{"compound": "BaSrV2O7", "space_group": "C2", "method": "vdW-DF2", "remark": "doubtful: the cell and its end members may not have kept one structure", "mixing enthalpy with respect to C2/m Sr2V2O7 and C2/m Ba2V2O7 [meV per atom]": -1.362}
{"compound": "Pd4Sn", "space_group": "P2/m", "method": "MACE-MPA-0 (machine-learned potential)", "mean atomic volume [A^3/atom]": 17.9}
{"compound": "tetragonal FeOPdTe", "space_group": "P4/nmm, no. 129", "system": "uniaxial strain ε = -0.5% along [110]", "method": "r2SCAN meta-GGA", "remark": "doubtful: it relaxed to a cell whose proportions differ from the given one's by over 8%", "total magnetic moment per atom [μB per atom]": 1.08}
{"compound": "cubic AlC2Sc6Sn", "space_group": "Fm-3m, no. 225", "method": "M06-SX", "density of states N(E) averaged over approximately EF ± 0.4 eV [states/eV per atom]": 0.238}
{"compound": "HgAl2Se2Te2", "space_group": "C2", "method": "evGW0@r²SCAN", "computed Eg (direct) [eV]": 2.337}
{"compound": "argutite (germanium oxide)", "method": "PBEsol on HSE06 bands+SOC", "directionally averaged electron mobility at 300 K [cm² V⁻¹ s⁻¹]": 427.6, "basal-plane electron mobility at 300 K [cm² V⁻¹ s⁻¹]": 375.4, "electron mobility along the c axis at 300 K [cm² V⁻¹ s⁻¹]": 532.1, "μn (∥ stress, 300 K) [cm² V⁻¹ s⁻¹]": 532.1, "mean electron mobility transverse to the applied stress at 300 K [cm² V⁻¹ s⁻¹]": 375.4}
{"compound": "trigonal Bi4S7Sn", "space_group": "P-3m1, no. 164", "method": "r²SCAN+SOC", "remark": "doubtful: the gap is so narrow that the bands may be inverted", "harmonic mean of the directional hole effective masses [m_e]": 0.638}
{"compound": "Ba5SrO2Se4", "space_group": "C2/m", "method": "DFT (PBEsol)", "harmonic mean of the directional hole effective masses [m_e]": 0.601, "VRH shear modulus G [GPa]": 18.09, "polycrystalline Young's modulus (Hill) [GPa]": 46.02, "Poisson's ratio νH in the Hill approximation": 0.272, "polycrystalline longitudinal elastic wave velocity vl [km s⁻¹]": 3.310}
{"compound": "rhombohedral Li3SSe3Ta", "space_group": "R3m, no. 160", "method": "DFT (PBEsol)", "remark": "doubtful", "harmonic mean of the directional hole effective masses [m_e]": 1.613}
{"compound": "tetragonal AgCaGe2Pt", "space_group": "I-4m2, no. 119", "method": "SevenNet-0 (machine-learned potential)", "mean atomic volume [A^3/atom]": 20.2}
{"compound": "tetragonal CuHf3Ru2", "space_group": "P4/mmm, no. 123", "method": "DFT (PBEsol)", "mean atomic volume [A^3/atom]": 16.5}
{"compound": "trigonal ordered Cd0.25Hg0.75SnSe", "space_group": "P3m1, no. 156", "method": "HSE06 hybrid DFT", "mixing enthalpy with respect to P3m1 HgSnSe and P3m1 CdSnSe [meV per atom]": 7.634}
{"compound": "orthorhombic AlSc2Si2", "space_group": "Immm, no. 71", "method": "MACE-MPA-0 (machine-learned potential)", "remark": "without LO-TO splitting", "maximum zone-center phonon frequency (no LO-TO splitting) [1/cm]": 409}
{"compound": "orthorhombic trihafnium tetranitride", "space_group": "Pnma, no. 62", "method": "DFT (PBEsol)", "computed Eg (direct) [eV]": 0.922, "observed": "Hf3N4 (I-43d): band gap 1.8 eV (at an unstated temperature, by x-ray absorption and emission)"}
{"compound": "orthorhombic Ag2S2Se2SiZn", "space_group": "Fmm2, no. 42", "method": "EV93", "harmonic mean of the directional hole effective masses [m_e]": 0.789}
{"compound": "orthorhombic Ga3La2Ni", "space_group": "Pmm2, no. 25", "method": "PET-OMat-S (machine-learned potential)", "remark": "without LO-TO splitting", "maximum zone-center phonon frequency (no LO-TO splitting) [1/cm]": 205}
{"compound": "tetragonal As2Ga4NSb", "space_group": "I-42m, no. 121", "method": "PET-OMat-S (machine-learned potential)", "ΔEf [eV per atom]": -0.20}
{"compound": "trigonal AlGaInP3", "space_group": "P3m1, no. 156", "system": "(0001) in-plane biaxial strain of +1%", "method": "DFT (PBEsol)", "lowest optical phonon frequency at Γ (imaginary shown as negative) [1/cm]": 57.65, "average lattice thermal conductivity at 300 K [W m-1 K-1]": 30.74, "lattice thermal conductivity κ⊥ (normal to c) at 300 K [W m-1 K-1]": 34.97, "κL along the c axis at 300 K [W m-1 K-1]": 22.29, "directionally averaged lattice thermal conductivity at 300 K without isotope scattering [W m-1 K-1]": 31.22}
{"compound": "Sr3CaF8", "space_group": "I4/mmm", "method": "r²SCAN+D3(BJ)-ATM", "mean atomic volume [A^3/atom]": 15.3}
{"compound": "CsCl-type PdSc", "method": "SCAN", "density of states N(E) averaged over approximately EF ± 0.4 eV [states/eV per atom]": 0.580}
{"compound": "monoclinic As2Ca", "space_group": "P2_1/m, no. 11", "method": "DFT (PBEsol)", "ΔEf [eV per atom]": -0.76}
{"compound": "monoclinic CaK2O4Pb", "space_group": "P2/m, no. 10", "method": "DD-RSH-CAM+SOC", "computed energy gap [eV]": 3.77}
{"compound": "monoclinic Mo2TaW", "space_group": "C2/m, no. 12", "method": "SevenNet-0 (machine-learned potential)", "lowest optical phonon frequency at Γ (imaginary shown as negative) [1/cm]": 72.05}
{"compound": "tetragonal FNa2O3Sb", "space_group": "I4mm, no. 107", "method": "PBEsol+D3", "lowest optical phonon frequency at Γ (imaginary shown as negative) [1/cm]": 41.74}
{"compound": "YHfPt4Al2", "space_group": "P-6m2", "method": "DFT (PBEsol)", "mean atomic volume [A^3/atom]": 17.5}
{"compound": "CsK2Sb", "space_group": "Fm-3m", "method": "TM", "mean atomic volume [A^3/atom]": 39.0}
{"compound": "ottemannite Sn2S3", "space_group": "Pnma", "system": "-1% biaxial strain in the (001) plane", "method": "rVV10", "remark": "without LO-TO splitting", "maximum zone-center phonon frequency (no LO-TO splitting) [1/cm]": 295}
{"compound": "tetragonal CdFeSn", "space_group": "P4/nmm, no. 129", "method": "optB86b-vdW", "remark": "doubtful: it includes the strain energy of another functional's geometry", "ΔEf [eV per atom]": 0.18}
{"compound": "cubic Ag3FPo", "space_group": "Pm-3m, no. 221", "method": "PET-MAD-S 1.6 (machine-learned potential)", "mean atomic volume [A^3/atom]": 20.8}
{"compound": "Sc4P3Se", "space_group": "Pm-3m", "method": "DFT (PBEsol)", "bulk modulus B0 [GPa]": 103}
{"compound": "CsMg2Cd2P3", "space_group": "P4mm", "method": "DFT (PBEsol)", "mean atomic volume [A^3/atom]": 24.8}
{"compound": "trigonal ordered Cs0.5Rb1.5KAs", "space_group": "P3m1, no. 156", "system": "uniaxial strain ε = +2% along [0001]", "method": "DFT (PBEsol)", "lowest optical phonon frequency at Γ (imaginary shown as negative) [1/cm]": 38.10}